DFT results

* LaBi₂O₄Cl (P4/mmm, no. 123), same cell size and shape as TmBi₂O₄Cl: hybrid DFT (HSE06) calculated band gap E_g 2.3 eV; vs measured: unstrained LaBi2O4Cl (P21/c): band gap = 2.79 eV (powder, optical absorption edge)
* CaAu₂ (P6/mmm, no. 191): HSE12s calculated band gap E_g 0.0 eV
* Zn₂Cd₂S₂SeTe (Ama2, no. 40): hybrid DFT (HSE06) calculated band gap E_g 1.1 eV
* Ge₄Si₇C (P3m1, no. 156): GFN1-xTB (tight binding) (remark: doubtful: so small a gap may close between the k-points) calculated band gap E_g 0.0 eV
* PtO (P63mc): DFT (PBEsol) calculated band gap E_g 0.0 eV; vs measured: PtO (phase not stated): band gap = 1.3 eV (anodic passive film on the metal)
* Pt3AuPd2Cu6 (I4mm), -1.5% biaxial strain in the (100) plane: DFT (r2SCAN) calculated band gap E_g 0.0 eV
* CsTmO₂ (R3̄m, no. 166), same cell size and shape as RbTmO₂: OFR2 calculated band gap E_g 0.0 eV
* ThSeF₂ (Pmmn, no. 59), same cell size and shape as ThSF₂: hybrid DFT (HSE06) calculated band gap E_g 3.5 eV